Computed values

GW (G0W0 from r2SCAN) predicts that Ag2InGaTe4 (I-4) has a calculated minimum direct energy gap of 1.27 eV, a calculated band gap in the presence of spin-orbit coupling of 1.09 eV and a calculated minimum direct band gap with spin-orbit coupling of 1.09 eV. Measurements on AgGa0.5In0.5Te2 (alloy, I-42d) find a band gap of 1.14 eV (film, optical absorption).

HSE06 gives Ba2La3Ti2Nb2O15 (P-3c1) a calculated minimum direct energy gap of 0.62 eV.